compound & symmetry & system & functional & average volume per atom [A^3/atom] & experiment \\
\hline
CuAu-ordered AlGaN$_{2}$ & P$\bar{4}$m2 & - & revPBE & 11.6 & - \\
HfZrTi$_{2}$O$_{8}$ & P$\bar{4}$m2 & -0.8% biaxial strain parallel to (110) & DFT-PBEsol & 12.6 & - \\
delta′-niobium mononitride & P6$_{3}$/mmc & -2% biaxial strain parallel to (10$\bar{1}$0) & PET-OMAD-S (machine-learned potential) & 10.2 & unstrained NbN (P63/mmc): volume 10.55 Å³/atom (diffraction) \\
copper indium disulfide & P3m1 & - & PET-MAD-S 1.6 (machine-learned potential) & 21.2 & CuInS2 (I-42d): volume 21.20 Å³/atom (diffraction) \\